Simulation summary

Q: What does GGA-PBE give for a two-dimensional structure of niobium diselenide?
A: The cell length a is 3.479 Å, the average nearest-neighbor distance is 2.612 Å and the out-of-plane distance between the outermost atoms is 3.341 Å.

Q: What does GGA-PBEsol give for TaNbC2 in P-6m2?
A: The cell length a is 3.026 Å, the c lattice constant is 5.712 Å, the ρ is 10.92 g/cc, the average nearest-neighbor distance is 2.254 Å, the shortest bond length from C to its first coordination sphere is 2.252 Å and the longest center-to-vertex distance in the C coordination polyhedron is 2.261 Å.

Q: What does GGA-PBE give for FeNiTi₂O₆ in R3, no. 146 (-2% biaxial strain in the (0001) plane)?
A: The cell length a is 4.990 Å, the c lattice constant is 14.23 Å, the ρ is 4.972 g/cc, the average nearest-neighbor distance is 1.913 Å, the shortest bond length from Ni to its first coordination sphere is 2.048 Å and the longest center-to-vertex distance in the Ni coordination polyhedron is 2.119 Å.

Task: estimate the GGA-PBEsol result for Nb₂TiVO₈ in C2/m, no. 12.
Answer: cell length a 9.392 Å, unit-cell edge length b 5.933 Å, c lattice constant 4.700 Å, ρ 5.232 g/cc, average nearest-neighbor distance 1.977 Å and cell angle beta (conventional cell) 90.86 deg

Q: What does PBE+D3(BJ) give for Pd2Te2SeS in P3m1?
A: The cell length a is 3.858 Å, the c lattice constant is 9.581 Å, the ρ is 7.787 g/cc and the average nearest-neighbor distance is 2.579 Å.

Q: What does GGA-PBEsol give for SnGeSi₄O₁₂ in C2, no. 5?
A: The cell length a is 8.880 Å, the unit-cell edge length b is 4.903 Å, the c lattice constant is 11.23 Å, the ρ is 3.366 g/cc, the average nearest-neighbor distance is 1.652 Å and the cell angle beta (conventional cell) is 90.57 deg.

Q: What does PBE+U give for nickel tellurite in Pnma, no. 62?
A: The cell length a is 6.003 Å, the unit-cell edge length b is 7.537 Å and the c lattice constant is 5.285 Å.
Experimentally, NiTeO3 (Pnma) has a = 5.959, b = 7.503, c = 5.214 Å (neutron powder diffraction, on the paper's own axes).

Task: estimate the GGA-PBEsol result for potassium aluminum molybdate in P3̄m1, no. 164 (at 3 GPa).
Answer: cell length a 5.503 Å, c lattice constant 6.691 Å, ρ 3.652 g/cc, average nearest-neighbor distance 1.842 Å, shortest bond length from Mo to its first coordination sphere 1.730 Å and longest center-to-vertex distance in the Mo coordination polyhedron 1.771 Å
When KAlMo2O8 (P-3m1) at ambient pressure is measured, a = 5.545, c = 7.07 Å (X-ray diffraction) and the density is 3.4 g/cm³ (X-ray density).

Task: estimate the GGA-PBEsol result for ScMn₆Sn₆ in P6/mmm, no. 191 (spins ferromagnetic).
Answer: cell length a 5.328 Å, c lattice constant 8.806 Å, ρ 8.336 g/cc and average nearest-neighbor distance 2.701 Å
In experiments on ScMn6Sn6 (P6/mmm), a = 5.489, c = 8.989 Å.

Task: estimate the GGA-PBEsol result for MoAl₂B₂ in Imm2, no. 44.
Answer: cell length a 3.182 Å, unit-cell edge length b 7.076 Å, c lattice constant 5.492 Å, ρ 4.607 g/cc and average nearest-neighbor distance 2.025 Å

Task: estimate the GGA-PBEsol result for K₄CuCrS₄ in I222, no. 23 (-1% biaxial strain in the (001) plane).
Answer: cell length a 5.935 Å, unit-cell edge length b 6.509 Å, c lattice constant 12.77 Å, ρ 2.695 g/cc, average nearest-neighbor distance 2.641 Å and shortest bond length from S to its first coordination sphere 2.278 Å

Task: estimate the GGA-PBEsol result for ordered Cd₀.₅Hg₀.₅S₀.₅Se₀.₅ in R3m, no. 160 (+0.8% uniaxial strain along [0001]).
Answer: cell length a 4.225 Å, c lattice constant 20.88 Å, ρ 6.546 g/cc, average nearest-neighbor distance 2.563 Å, shortest bond length from S to its first coordination sphere 2.531 Å and longest center-to-vertex distance in the S coordination polyhedron 2.571 Å

Q: What does GGA-PBE give for Mn₂SbPb in P6̄m2, no. 187 (+1% biaxial strain in the (0001) plane)?
A: The cell length a is 4.177 Å, the c lattice constant is 5.709 Å, the ρ is 8.448 g/cc, the average nearest-neighbor distance is 2.793 Å, the shortest bond length from Pb to its first coordination sphere is 2.821 Å and the longest center-to-vertex distance in the Pb coordination polyhedron is 2.821 Å.

Task: estimate the GGA-PBEsol result for Ta₂TiSi₆ in C222, no. 21 (-1% uniaxial strain along [010]).
Answer: cell length a 4.736 Å, unit-cell edge length b 8.137 Å, c lattice constant 6.562 Å, ρ 7.595 g/cc, average nearest-neighbor distance 2.554 Å and shortest bond length from Ta to its first coordination sphere 2.600 Å

Q: What does GGA-PBEsol give for CdSnS3 in R32?
A: The cell length a is 6.598 Å, the c lattice constant is 17.50 Å, the ρ is 4.943 g/cc, the average nearest-neighbor distance is 2.557 Å, the shortest bond length from Cd to its first coordination sphere is 2.554 Å and the longest center-to-vertex distance in the Cd coordination polyhedron is 2.799 Å.

Task: estimate the PBE+D3(BJ) result for SbNbCl₈ in C2/m, no. 12 (at 2 GPa).
Answer: cell length a 10.56 Å, unit-cell edge length b 5.031 Å, c lattice constant 10.32 Å, ρ 3.420 g/cc, average nearest-neighbor distance 2.403 Å and shortest bond length from Nb to its first coordination sphere 2.285 Å

Q: What does GGA-PBEsol give for MgMnSeTe in Pm, no. 6?
A: The cell length a is 6.869 Å, the unit-cell edge length b is 3.949 Å, the c lattice constant is 6.873 Å, the ρ is 5.406 g/cc, the average nearest-neighbor distance is 2.738 Å and the cell angle beta (conventional cell) is 109.6 deg.

Task: estimate the r²SCAN result for AuCu₅Sn₆ in P3̄m1, no. 164 (+0.75% uniaxial strain along [0001]).
Answer: cell length a 4.170 Å, c lattice constant 15.46 Å, ρ 8.751 g/cc, average nearest-neighbor distance 2.626 Å, shortest bond length from Au to its first coordination sphere 2.711 Å and longest center-to-vertex distance in the Au coordination polyhedron 2.828 Å

Task: estimate the GGA-PBE result for ordered Hg₀.₃₇₅Zn₀.₆₂₅Se in Pm, no. 6 (+1% biaxial strain in the (001) plane).
Answer: cell length a 7.340 Å, unit-cell edge length b 4.224 Å, c lattice constant 13.88 Å, ρ 6.113 g/cc, average nearest-neighbor distance 2.532 Å and shortest bond length from Se to its first coordination sphere 2.471 Å

Task: estimate the GGA-PBE result for Ti₂Mo₃Ni in Cm, no. 8 (at 6 GPa).
Answer: cell length a 9.165 Å, unit-cell edge length b 2.626 Å, c lattice constant 8.385 Å, ρ 8.245 g/cc, average nearest-neighbor distance 2.604 Å and shortest bond length from Mo to its first coordination sphere 2.571 Å

Q: What does PBE+D3(BJ) give for ordered Hf₀.₇₅Zr₀.₂₅S₂ in C2/m, no. 12 (+1.5% biaxial strain in the (100) plane)?
A: The cell length a is 23.70 Å, the unit-cell edge length b is 3.665 Å, the c lattice constant is 6.339 Å, the ρ is 5.528 g/cc, the average nearest-neighbor distance is 2.548 Å and the shortest bond length from S to its first coordination sphere is 2.543 Å.

Task: estimate the GGA-PBEsol result for BaSr2TiMoO8 in R3m.
Answer: cell length a 5.821 Å, c lattice constant 20.50 Å, ρ 4.839 g/cc and average nearest-neighbor distance 1.945 Å

Q: What does r²SCAN give for ordered GaAs₀.₂₅Sb₀.₇₅ in Cm, no. 8 (at 1 GPa)?
A: The cell length a is 14.02 Å, the unit-cell edge length b is 4.239 Å, the c lattice constant is 7.329 Å, the ρ is 5.568 g/cc, the average nearest-neighbor distance is 2.543 Å and the shortest bond length from As to its first coordination sphere is 2.454 Å.

Q: What does GGA-PBEsol give for YSc₆InN₈ in C2/m, no. 12 (-1.5% biaxial strain in the (001) plane)?
A: The cell length a is 10.03 Å, the unit-cell edge length b is 4.494 Å, the c lattice constant is 9.112 Å, the ρ is 5.266 g/cc, the average nearest-neighbor distance is 2.216 Å and the shortest bond length from Y to its first coordination sphere is 2.247 Å.

Task: estimate the GGA-PBE result for CdI2-type palladium ditelluride (-1% biaxial strain in the (0001) plane).
Answer: cell length a 4.048 Å, c lattice constant 5.262 Å, ρ 8.042 g/cc, average nearest-neighbor distance 2.721 Å, shortest bond length from Pd to its first coordination sphere 2.721 Å and longest center-to-vertex distance in the Pd coordination polyhedron 2.721 Å
In experiments on unstrained PdTe2 (Cd(OH)2 type, P-3m1), a = 4.037, c = 5.126 Å (293 K, X-ray powder diffraction). In experiments on unstrained PdTe2 (CdI2 type, P-3m1), the density is 8.29 g/cm³ (polycrystal).

Q: What does r²SCAN give for In₂Al₄As₄BiP in P3m1, no. 156 (at 4.5 GPa)?
A: The cell length a is 4.047 Å, the ρ is 5.069 g/cc, the average nearest-neighbor distance is 2.451 Å, the shortest bond length from Al to its first coordination sphere is 2.319 Å, the longest center-to-vertex distance in the Al coordination polyhedron is 2.678 Å and the ΔV/V is -6.172 %.

Q: What does GGA-PBE give for PtNiGe2 in Pmc21?
A: The cell length a is 3.598 Å, the unit-cell edge length b is 6.061 Å, the c lattice constant is 5.610 Å, the ρ is 10.83 g/cc, the average nearest-neighbor distance is 2.426 Å and the shortest bond length from Pt to its first coordination sphere is 2.470 Å.

Task: estimate the GGA-PBE result for ordered InSe₀.₁₂₅S₀.₁₂₅Te₀.₇₅ in Cmm2, no. 35.
Answer: cell length a 7.133 Å, unit-cell edge length b 12.08 Å, c lattice constant 12.10 Å, ρ 5.717 g/cc, average nearest-neighbor distance 2.931 Å and shortest bond length from Te to its first coordination sphere 2.853 Å

Q: What does GGA-PBE give for molybdenum in Im3̄m, no. 229 (at 6 GPa)?
A: The cell length a is 3.140 Å, the ρ is 10.30 g/cc, the average nearest-neighbor distance is 2.719 Å, the shortest bond length from Mo to its first coordination sphere is 2.719 Å, the longest center-to-vertex distance in the Mo coordination polyhedron is 2.719 Å and the ΔV/V is -2.174 %.
In the lab, Mo (Im-3m) at ambient pressure shows a = 3.146 Å (powder, 309 K, X-ray diffraction). In the lab, Mo (bc cubic, Im-3m) at ambient pressure shows a density of 10.2 g/cm³ (293 K).

Q: What does GGA-PBEsol give for Co₂PdNi in P2₁/m, no. 11?
A: The cell length a is 5.137 Å, the unit-cell edge length b is 2.563 Å, the c lattice constant is 7.499 Å, the ρ is 10.10 g/cc, the average nearest-neighbor distance is 2.466 Å and the cell angle beta (conventional cell) is 109.6 deg.

Q: What does GGA-PBEsol give for Rb₂KVF₆ in Fm3̄m, no. 225?
A: The cell length a is 8.845 Å, the ρ is 3.600 g/cc, the average nearest-neighbor distance is 2.231 Å, the shortest bond length from Rb to its first coordination sphere is 3.139 Å and the longest center-to-vertex distance in the Rb coordination polyhedron is 3.139 Å.
As measured, it has a = 8.855 Å (elpasolite, powder diffraction) and a density of 3.59 g/cm³ (elpasolite, powder).

Task: estimate the r²SCAN result for ordered In₀.₅Al₀.₅P₀.₅Sb₀.₅ in R3m, no. 160 (+2% biaxial strain in the (0001) plane).
Answer: cell length a 4.362 Å, c lattice constant 20.61 Å, ρ 4.319 g/cc, average nearest-neighbor distance 2.508 Å, shortest bond length from P to its first coordination sphere 2.360 Å and longest center-to-vertex distance in the P coordination polyhedron 2.638 Å